First-principles data

Crystal, Symmetry, System, Theory, Remark, Result, experiment
tetragonal hafnium(IV) oxide, -, "ε = +1.6% along [110], all other strain components zero", r2SCAN, -, electron band mass 0.79 m₀, -
CoLa₂C₂, "I4/mmm, No. 139", -, PBEsol, -, total magnetic moment per atom 0.10 μB per atom, -
Zr2OsCo, R-3m, +3% biaxial strain in the (110) plane, PBEsol, not the ground state, total magnetic moment per atom 0.00 μB per atom, -
GeSeTe, "Immm, No. 71", -, SOGGA, -, density of states N(E) averaged over approximately EF ± 0.2 eV 0.262 states/eV per atom, -
InWN₃, "Pmc2₁, No. 26", "(001) biaxial strain, ε = +2%", r²SCANh, -, optical absorption threshold at 10 per micron 2.506 eV; R at 589 nm 35.70 %; RI at 589 nm 3.965; 589 nm extinction coefficient 0.116; RI at 193 nm 2.064; 193 nm extinction coefficient 1.792, -
aluminium(II) oxide (AlO), "P4₁2₁2, No. 92", -, PBEsol, -, electron band mass 1.10 m₀, -
C₄H₆N₂Te₄, "P1̄, No. 2", P = 1 GPa, rVV10, -, V/N 15.5 Å3/atom, -
cubic Laves phase ZrCo₂, -, "(001) biaxial strain, ε = +1%", EAM (force field), -, V/N 14.0 Å3/atom, unstrained ZrCo2 (Fd-3m): volume 13.89 Å³/atom (diffraction)
Cd5ZnSSe5, P3m1, -2% biaxial strain in the (0001) plane, SevenNet-0 (machine-learned potential), -, V/N 27.6 Å3/atom, -
Na₃VSe₄, "Immm, No. 71", -, PBEsol, doubtful, mh* (harmonic average over directions) 3.875 m₀, -
Ti₂Rh₂CoCuAl₂, "P4̄m2, No. 115", -, PET-OMat-S (machine-learned potential), -, formation energy from the elements -0.70 eV atom⁻¹, -
YTiGe, "I4/mmm, No. 139", -, PET-OMat-S (machine-learned potential), -, formation energy from the elements -0.69 eV atom⁻¹, -
Mg₂ZnBN₃, "P6₃/mmc, No. 194", "-2.25% biaxial strain parallel to (0001), zero out-of-plane strain", PBEsol, -, mh* (harmonic average over directions) 0.446 m₀; strain-induced change in total energy 11.83 meV atom⁻¹; average in-plane stress (σxx + σyy)/2 (tensile > 0) -7.196 GPa, -
YCoIn₅, "P4/mmm, No. 123", "ε = +2.4% along [001], all other strain components zero", r2SCAN, -, density of states N(E) averaged over approximately EF ± 0.2 eV 0.352 states/eV per atom; strain-induced change in total energy 5.051 meV atom⁻¹; uniaxial stress (tension positive) 2.936 GPa, -
Nb₄ZnSnC₂, "P6̄m2, No. 187", -, PET-OMat-S (machine-learned potential), without LO-TO splitting, highest phonon wavenumber at q = 0 (without LO–TO splitting) 622 1/cm, -
MnFeCoNi₅, "P4/mmm, No. 123", -, PET-OMat-S (machine-learned potential), -, V/N 11.1 Å3/atom, -
Zr₂NiGeSi, "C2/m, No. 12", "(001) biaxial strain, ε = -2.4%", r2SCAN, -, density of states N(E) averaged over approximately EF ± 0.2 eV 0.514 states/eV per atom; strain-induced change in total energy 17.89 meV atom⁻¹; average in-plane stress (σxx + σyy)/2 (tensile > 0) -7.808 GPa, -
Sc₂CoGaGe, "C2/m, No. 12", -, r2SCAN, -, density of states N(E) averaged over approximately EF ± 0.2 eV 0.591 states/eV per atom, -
sinoite (disilicon dinitride oxide), -, shear strain of +2.4% between the [100] and [010] directions, PBEsol, -, mh* (harmonic average over directions) 2.337 m₀; strain-induced change in total energy 1.571 meV atom⁻¹; σ_shear 1.744 GPa, -
SnS2, R-3m, +1.2% uniaxial strain along [1-100], r²SCAN+D3(BJ), -, V/N 23.3 Å3/atom, -
SrTlO₆Br, "P312, No. 149", -, PBEsol, doubtful, one-third of the trace of the high-frequency dielectric tensor 4.366; static refractive index n(0) averaged over directions 2.090, -
CsScMnCl₆, "P312, No. 149", at the lattice parameters of CsScMnBr₆, HSE06, -, average nearest-neighbor distance 2.692 Å; mean Cl-site bond distance (CN = 2) 2.581 Å, -
C₈H₁₀N₂, "P2₁/c, No. 14", P = 6 GPa, optB88-vdW, -, mh* (harmonic average over directions) 1.326 m₀, -
Zn7S2Te5, R3m, -, r2SCAN, -, lattice parameter a 4.190 Å; cell parameter along the c axis 71.69 Å; density 5.301 g/cm³; average nearest-neighbor distance 2.510 Å, -